{"compound": "Sn₂InPt₆Ni₃Sb₆", "space_group": "#189", "method": "r2SCAN", "volume [Å³/atom]": 19}
{"compound": "PaInN₂", "space_group": "#166", "method": "r2SCAN", "volume [Å³/atom]": 18}
{"compound": "NiMg₂H₄", "space_group": "#15", "method": "r2SCAN", "volume [Å³/atom]": 10, "experimental value": "NiMg2H4 (C2/m): volume 9.81 Å³/atom (diffraction)"}
{"compound": "half-Heusler RuHfSb", "method": "r2SCAN", "volume [Å³/atom]": 21}
{"compound": "AuCa₂Sb", "space_group": "#225", "method": "r2SCAN", "volume [Å³/atom]": 26}
{"compound": "γ-Si₃N₄", "space_group": "#227", "method": "r2SCAN", "volume [Å³/atom]": 8, "experimental value": "Si3N4 (P63/m): volume 10.42 Å³/atom (diffraction)"}
{"compound": "Pb₂TlCs₄SbF₁₂", "space_group": "#148", "method": "HSE06", "volume [Å³/atom]": 23}
{"compound": "SnCuCsS₃", "space_group": "#115", "method": "r²SCAN+rVV10", "volume [Å³/atom]": 26}
{"compound": "ordered Cs₁.₅Na₀.₅WS₄", "space_group": "#164", "method": "r2SCAN", "volume [Å³/atom]": 33}
{"compound": "Be₃MgSe₃S", "space_group": "#6", "method": "r²SCAN+rVV10", "volume [Å³/atom]": 18}
{"compound": "OsSi2P4", "space_group": "P1", "method": "r2SCAN", "volume [Å³/atom]": 16}
{"compound": "Gd₂Si₂O₇", "space_group": "#12", "method": "r2SCAN", "volume [Å³/atom]": 13, "experimental value": "Gd2Si2O7 (P-1): volume 12.29 Å³/atom (diffraction)"}
{"compound": "Ti₃Sr₂NaON₅", "space_group": "#129", "method": "r2SCAN", "volume [Å³/atom]": 14}
{"compound": "Cs₂C₁₂Te₃", "space_group": "#10", "method": "r²SCAN+rVV10", "volume [Å³/atom]": 21}
{"compound": "W₂AlTlO₈", "space_group": "#164", "method": "r2SCAN", "volume [Å³/atom]": 17}
{"compound": "Ir₆Ag₄O₁₉", "space_group": "#197", "method": "r2SCAN", "volume [Å³/atom]": 13}
{"compound": "Ba2Mg5Ag5", "space_group": "Pmmm", "method": "r2SCAN", "volume [Å³/atom]": 25}
{"compound": "LaOs2B2", "space_group": "Fddd", "method": "r²SCAN+rVV10", "volume [Å³/atom]": 15}
{"compound": "CeHf2N4", "space_group": "Pnma", "method": "r2SCAN", "volume [Å³/atom]": 13}
{"compound": "Al₃MnTiZr", "space_group": "#186", "method": "r2SCAN", "volume [Å³/atom]": 17}
{"compound": "BeCu₄", "space_group": "#11", "system": "without spin polarization", "method": "r2SCAN", "volume [Å³/atom]": 11}
{"compound": "IrSr₃", "space_group": "#63", "method": "rev-vdW-DF2", "volume [Å³/atom]": 35}
{"compound": "TiCsON", "space_group": "#61", "method": "r2SCAN", "volume [Å³/atom]": 19}
{"compound": "schafarzikite-type MgSb₂O₄", "method": "r2SCAN", "volume [Å³/atom]": 15}
{"compound": "Pd5S2", "space_group": "C2/c", "method": "r2SCAN", "volume [Å³/atom]": 15}
{"compound": "Sc₂BaSe₄", "space_group": "#62", "method": "r2SCAN", "volume [Å³/atom]": 26}
{"compound": "ErSc4SbAs4", "space_group": "I4/m", "method": "r2SCAN", "volume [Å³/atom]": 22}
{"compound": "CuMg31Ti7NbN32", "space_group": "P1", "method": "r²SCANh", "volume [Å³/atom]": 12}
{"compound": "RuTbAsO", "space_group": "#129", "method": "r2SCAN", "volume [Å³/atom]": 16, "experimental value": "volume 16.35 Å³/atom (295 K, diffraction)"}
{"compound": "InBeMgLiTe₄", "space_group": "#82", "method": "r²SCAN+rVV10", "volume [Å³/atom]": 30}
{"compound": "Cd₃Se₂S", "space_group": "#71", "method": "r²SCAN+rVV10", "volume [Å³/atom]": 22}
{"compound": "BeZn₃MgSe₅", "space_group": "#156", "method": "r2SCAN", "volume [Å³/atom]": 22}